With r2SCAN meta-GGA, we obtain for SnFe3Mg3Ge2 (Pmmn, #59) (remark: the magnetic order is undecided) a maximum local moment m_max of 2.76 μ_B, a μ0M of 0.58 T, an absolute value of the spin polarization at EF of 18 % and a min(E_non-FM) − EFM of 3 meV per magnetic atom.

Calculations on K3P11 (Pbcn, #60) with r2SCAN+rVV10 yield a bulk modulus B0 of 16 GPa.

Calculations on BiSbSe3 (P21/m, #11) with r2SCAN+rVV10 yield a theoretical density of 6.42 g/cm³, an energy relative to competing phases of 34 meV atom⁻¹ and an E_coh of 3.02 eV per atom.

With r2SCAN meta-GGA, we obtain for KSeO2F (Pnma) a heat of formation of -1.63 eV per atom.

Calculations on ZrY2O5 (Pnma, #62) with diffusion Monte Carlo on cohesion (with LDA's fixed nodes) yield a DMC atomization energy per atom of 7.49 eV per atom.

With r2SCAN meta-GGA, we obtain for InLiSe2 (P-4m2, #115) a theoretical density of 4.45 g/cm³ and an E_coh of 3.30 eV per atom. When InLiSe2 (orthorhombic, Pna21) is measured, the density is 4.47 g/cm³.

Calculations on 2H-MnBaO3 (P63/mmc, #194) with r2SCAN+U yield a calculated smallest direct gap of 2.75 eV.

With r2SCAN+U, we obtain for VFe3O7 (R3m, #160) a calculated smallest direct gap of 2.66 eV.

With r2SCAN meta-GGA, we obtain for InCa (Pm-3m, #221) a heat of formation of -0.58 eV per atom.

Calculations on Ga2Mn2Th (I4/mmm, #139) with r2SCAN meta-GGA yield a theoretical density of 8.32 g/cm³, an energy relative to competing phases of -29 meV atom⁻¹, an E_coh of 4.09 eV per atom and a density of states at the Fermi level of 0.42 per eV per atom.

With HSE06+D3, we obtain for HfFe2Se4 (C2/c, #15) a calculated smallest direct gap of 1.33 eV and a theoretical density of 6.41 g/cm³.

With r2SCAN+rVV10, we obtain for defect chalcopyrite Al2ZnTe4 a magnetic moment of 0.00 μ_B/atom.

Calculations on BiS2 (Cmc21, #36) with G0W0 with spin-orbit coupling yield a calculated bandgap of 1.05 eV. In the lab, BiS2 (C2/m) shows an optical gap of 1.1 eV (at an unstated temperature, by UV-Vis-NIR spectroscopy).

Calculations on AuCoO2 (R-3m, #166) with HSE06 hybrid DFT yield a calculated bandgap of 1.42 eV.

With r2SCAN+rVV10, we obtain for GeWO5 (Pc, #7) (NSP calculation) a mean atomic volume of 11.4 Å³/atom.

Calculations on Be8MgC3N2 (P-3m1, #164) with diffusion Monte Carlo on cohesion (with LDA's fixed nodes, against r2SCAN+rVV10) yield a DMC correction to the cohesive energy of -0.34 eV per atom.